## CuAlO2 (copper aluminum oxide) [P4mm]
MACE-MPA-0 (machine-learned potential) results
volume: 11.6 Å³ per atom
lab value: CuAlO2 (R-3m): volume 10.04 Å³/atom (diffraction)

## KScHf2O6 (potassium scandium hafnium oxide) [Amm2], on the lattice of KScTi2O6
r²SCAN results
calculated band gap: 4.13 eV

## MnAl3O6 (manganese aluminum oxide) [R3]
r²SCAN results
remark: doubtful: it includes the strain energy of another functional's geometry
formation energy: -2.98 eV per atom

## rutile-type ZrO2, +0.5% biaxial strain in the (001) plane
HSE06@PBE results
calculated smallest direct gap: 5.616 eV
lab value: unstrained ZrO2 (monoclinic, P21/c): smallest direct gap 5.3 eV (electron energy loss spectroscopy)

## Sn5STe4 [I4/mmm], at 1.5 GPa
PBE results
volume: 30.4 Å³ per atom

## monoclinic Na2CO3, +3.6% biaxial strain in the (100) plane
revPBE+D3(BJ) results
volume: 12.0 Å³ per atom
lab value: unstrained Na2CO3 (C2/m): volume 11.52 Å³/atom (diffraction)

## Li2CuSb [F-43m], +2% biaxial strain in the (001) plane, other dimensions held
revPBE results
energy relative to the unstrained cell: 3.984 meV/atom
mean in-plane stress, positive in tension: 1.944 GPa

## Sn3GeSi2N8 [Pm], -0.75% biaxial strain in the (010) plane
PBEsol results
lattice constant a: 8.185 Å
lattice constant b: 3.189 Å
lattice constant c: 8.242 Å
density: 5.255 g/cm³
mean distance to the nearest neighbour: 1.836 Å
shortest distance from N to its first shell of neighbours: 1.724 Å

## Nb3Sb (niobium antimonide) [Pm-3n]
PET-OMat-S (machine-learned potential) results
volume: 18.8 Å³ per atom
lab value: volume 18.24 Å³/atom (diffraction)

## La2Y2Sc2O9 (lanthanum yttrium scandium oxide) [P3m1], on the lattice of La2Y2Lu2O9
r²SCAN results
remark: doubtful
hole mass (harmonic mean over directions): 5.370 m_e

## Ga4Al3As7 (gallium aluminum arsenide) [R3m], R3m order with 29% unlike pairs
PBEsol results
formation energy: -0.36 eV per atom

## La2PbSiO6 [I4/m]
PBE results
volume: 13.8 Å³ per atom

## CoPtGeSi [Pmm2]
MS2 results
density of states within about 0.2 eV of the Fermi level: 0.238 states/eV per atom
mean Fermi velocity: 5.137 10⁵ m/s
largest spin moment on one atom: 0.688 μB

## BaCaZr2O6 (barium calcium zirconium oxide) [Amm2]
r²SCAN results
formation energy: -3.52 eV per atom

## cubic BaTiO3 [Pm-3m], +0.75% shear strain between [001] and [110]
vdW-DF-cx results
calculated band gap: 1.76 eV
lab value: unstrained BaTiO3 (Pm-3m): band gap 3.41 eV (thermal gap from high-temperature equilibrium conductivity (above 600 C), conductivity minimum vs PO2)

## HfTa2TiSi4 (hafnium tantalum titanium silicide) [Pmmm], at 10 GPa
PBEsol results
lattice constant a: 3.552 Å
lattice constant b: 4.428 Å
lattice constant c: 7.449 Å
density: 9.931 g/cm³
mean distance to the nearest neighbour: 2.554 Å

## Ti2AlC MAX phase [P63/mmc]
WC results
density of states within about 0.2 eV of the Fermi level: 0.357 states/eV per atom

## Mn2Ti2O7 (manganese titanium oxide) [C2/m]
r²SCAN results
magnetic moment: 0.00 μB per atom

## AlN [P63/mmc], started as NiAs type
PBEsol results
density: 4.024 g/cm³
mean distance to the nearest neighbour: 2.038 Å
lattice constant a: 2.836 Å
lattice constant c: 4.856 Å
shortest distance from Al to another atom: 2.038 Å
lab value: AlN (hexagonal, P63mc): density 3.25 g/cm³ (293 K)

## ZnSiN2 [P3m1]
mBJ results
calculated band gap: 1.33 eV

## TaNb2N3 (tantalum niobium nitride) [Immm]
r2SCAN+rVV10 results
density of states within about 0.2 eV of the Fermi level: 0.449 states/eV per atom

## Ni2PBr [P-4m2]
PBEsol results
remark: without LO-TO splitting
highest zone-center phonon: 469 cm⁻¹

## LaRu3Si2 (lanthanum ruthenium silicide) [P6/mmm], at 12 GPa
PBE results
density of states within about 0.2 eV of the Fermi level: 0.865 states/eV per atom

## BaSrZrTiO6 [Pmm2]
PBE results
longest distance from Ba to its first shell of neighbours: 3.033 Å